We ran HSE06@PBE on the (11-20) face of trigonal LiNbO3 (slab thickness = 10.4 Å) and found that its calculated band gap is 5.04 eV. In the lab, bulk LiNbO3 (R3c) shows an optical gap of 3.78 eV (single crystal, indirect, non-reduced crystal, optical absorption).
When a neutral O vacancy defect (Vac_O) (4-fold site) in HfZr2SiO8 [I-4] (periodic cell with 24 atoms) is calculated with DFT-PBEsol, the average outward relaxation of the first-neighbor shell around the defect is -0.215 Å and the maximum displacement of a host atom from its unrelaxed position is 0.216 Å.
We ran rev-vdW-DF2 on Sn2S3Se [Cm] and found that its calculated direct gap E_g,dir is 1.111 eV.
We ran DFT-r2SCAN on a neutral H interstitial in willemite-II Si3N4 [I-43d] (28-atom cell, N-rich) and found that its energy of formation is 3.73 eV.
When Ta substituting for Sn (Ta_Sn) in HfSnO4 [P-4m2] (1 of 4 replaced) is calculated with DFT-PBE (remark: doubtful), the calculated max. energy gap near E_F is 1.599 eV.
When Bi2Sb2Se3Te3 [Pm] is calculated with PET-MAD-S 1.6+D3(BJ) (machine-learned potential), the average volume per atom is 31.0 Å³ per atom.
When the (010) face of Ta2O5 [Cmmm] (slab thickness = 13.0 Å) is calculated with DFT-r2SCAN, the surface formation energy is 0.80 J/m².
When Mg2TiSn3O10 [Cm] is calculated with DFT (LDA), the average volume per atom is 12.3 Å³ per atom.
We ran DFT (LDA) on Tl3NS3 [R3m] and found that its formation energy from the elements is -0.07 eV/atom.
When Si substituting for Ga (Si_Ga) in InGaS2 [R3m] (1 of 7 replaced) is calculated with PBE+D3(BJ), the substitution energy is 1.76 eV.
We ran PET-OMat-S (machine-learned potential) on NiAs [Cmc21] (remark: doubtful) and found that its average volume per atom is 14.4 Å³ per atom. In experiments on it, the volume is 14.27 Å³/atom (diffraction).
We ran r2SCAN+rVV10 on a neutral Mo vacancy in TaMoS2Se2 [P3m1] (24-atom cell) and found that its density of states N(E) averaged over approximately E_F ± 0.4 eV is 0.625 states/eV per atom.
We ran DFT-PBE on HfSi2N4 [Cc] and found that its static relative permittivity is 15.6.
We ran DFT-PBEsol on Zr substituting for Hf (Zr_Hf) in HfTa4C5 [R-3m] (1 of 4 replaced) and found that its density of states N(E) averaged over approximately E_F ± 0.4 eV is 0.285 states/eV per atom.
When Li4Co3OF8 [Cm] is calculated with DFT-PBEsol, the unit-cell edge length a is 9.581 Å, the b-axis length is 2.815 Å and the c-axis lattice parameter is 11.25 Å.
When the (11-20) face of NiAl3 [R-3m] (slab thickness = 8.6 Å) is calculated with DFT-PBEsol, the surface formation energy is 1.54 J/m².
When Bi substituting for Sn (Bi_Sn) in rock-salt SnP (1 of 16 replaced) is calculated with DFT-PBE, the density of states N(E) averaged over approximately E_F ± 0.4 eV is 0.332 states/eV per atom.
We ran DFT (LDA) on a neutral Se vacancy defect (Vac_Se) in 2H-WSe2 [P6_3/mmc] (periodic cell with 24 atoms) and found that its calculated max. energy gap near E_F is 0.486 eV and its calculated E_gap (HOMO-LUMO) is 0.486 eV. In the lab, WSe2 (P63/mmc) shows a band gap of 1.2 eV (n-type).
We ran DFT-r2SCAN on Hg substituting for Al (Hg_Al) in AlGa3As4 [Pm-3m] (1 of 4 replaced) and found that its substitution energy is 1.17 eV.
We ran rSCAN on TiN [I4/mmm] (at a (001) biaxial strain of +3.6%) and found that its density of states N(E) averaged over approximately E_F ± 0.4 eV is 0.456 states/eV per atom.
We ran PBE+D3(BJ) on In4Sb2AsP [P-42m] and found that its maximum zone-centre phonon frequency ω_max of the modelled cell is 278.1 cm⁻¹ and its mixing energy relative to In4Sb3As and In4AsP3 in the P-43m structure is 24.52 meV/atom.
We ran AM05 on As substituting for Ge (As_Ge) in SnSiGe2 [P-4m2] (1 of 16 replaced) (remark: doubtful: it includes the strain energy of another functional's geometry) and found that its substitution energy is 0.31 eV.
We ran DFT-PBEsol on the (11-20) face of Cd2SeTe [R3m] (slab thickness = 6.7 Å) and found that its mean NN distance is 2.642 Å, its height difference between the highest and lowest nuclei in the film is 5.019 Å and its minimum interatomic distance is 2.576 Å.
We ran DFT (LDA) on a neutral Te vacancy defect (Vac_Te) in Pb4TeSe3 [Pm-3m] (32-atom simulation cell, with respect to the elemental phases) (remark: doubtful: it includes the strain energy of another functional's geometry) and found that its energy of formation is 1.80 eV.